| formula | space group | theory | volume [Å³ per atom] | experiment |
|---|---|---|---|---|
| KVF₃ | P6₃/m, No. 176 | GGA-PBE | 16.3 | KVF3 (Pm-3m): volume 14.10 Å³/atom (diffraction) |